First-principles data

- Ag3CuRu2 in Amm2, -0.75% biaxial strain in the (001) plane: CHGNet 0.3.0 (machine-learned potential) atomic volume 15.8 A^3/atom
- In3NP2 in P3m1: r²SCAN atomic volume 22.2 A^3/atom
- Ta4Nb7 in P-1, at 3 GPa: GGA-PBEsol atomic volume 17.3 A^3/atom
- Nb2Se3 in P21/m, +2.4% biaxial strain in the (100) plane: GFN1-xTB (tight binding) atomic volume 18.7 A^3/atom; vs lab value: unstrained Nb2Se3 (P21/m): volume 20.02 Å³/atom (diffraction)
- LaZnGa2Al4 in P4/mmm: GGA-PBEsol atomic volume 19.0 A^3/atom
- YPtP in P-6m2: TM atomic volume 18.6 A^3/atom
- LaAsS in Pnma: GGA-PBEsol atomic volume 23.0 A^3/atom
- Pt7Pb in Fm-3m: OFR2 atomic volume 16.0 A^3/atom